Calculated properties

## monoclinic C₁₀H₅F₅Fe (space group P2₁/m), at p = 3 GPa
HSE06+D3 results
length of lattice vector a: 6.435 Å
lattice parameter b: 9.621 Å
mass per unit volume: 2.335 g/cm³
average distance from each atom to its closest neighbor: 1.240 Å
distance from hydrogen to the closest atom in its first coordination shell: 1.075 Å
first-shell H bond distance (max.): 1.076 Å
measured: C10H5F5Fe (P21/m): a = 6.632, b = 10.479, c = 7.011 Å (single crystal, 100 K, single-crystal X-ray diffraction, on the paper's own axes)

## trigonal VTiHfTe₆ (space group P3m1), biaxially strained by +1.6% in the (0001) plane, cell otherwise fixed
r²SCAN+D3(BJ) results
ΔE vs. the undeformed cell: 3.606 meV atom⁻¹
average in-plane normal stress (+ tensile, − compressive): 1.347 GPa

## trigonal La₃Sb₂Te (space group P3̄m1)
MACE-MPA-0 (machine-learned potential) results
ΔEf: -1.44 eV/atom

## tetragonal Y₂NdO₄Cl (space group P4/mmm)
r2SCAN results
remark: doubtful: the cell isn't fully relaxed
max. atomic spin moment ms: 2.660 μB

## alpha-Ga2O3 (space group R-3c), -2.4% biaxial strain in the (10-10) plane
HSE06 results
calculated band gap: 4.85 eV
measured: unstrained Ga2O3 (α, corundum, R-3c): band gap = 5.1 eV

## Pd2CoNiSb8 (space group P-1), +1.5% biaxial strain in the (001) plane
PBEsol results
average DOS within approximately ±0.4 eV of the Fermi level: 0.478 states/eV per atom
ΔE vs. the undeformed cell: 5.586 meV atom⁻¹
average in-plane normal stress (+ tensile, − compressive): 2.414 GPa

## monoclinic C₂H₉N₁₁O₈ (space group C2/c), at p = 1.5 GPa
rVV10 results
volume per atom: 8.7 Å^3/atom
measured: C2H9N11O8 (C2/c) at ambient pressure: volume = 9.38 Å³/atom (250 K, diffraction)

## 3R-CuCNS, uniaxial strain ε = -1.6% along [112̄0]
HSE06 results
length of lattice vector a: 3.899 Å
c: 16.44 Å
mass per unit volume: 2.836 g/cm³
average distance from each atom to its closest neighbor: 1.476 Å
distance from sulfur to the closest atom in its first coordination shell: 1.656 Å
first-shell S bond distance (max.): 1.656 Å
measured: unstrained CuCNS (3-layer polytype, R3m): a = 3.857, c = 16.449 Å (powder X-ray diffraction); unstrained CuCNS (phase not stated): density = 2.846 g/cm³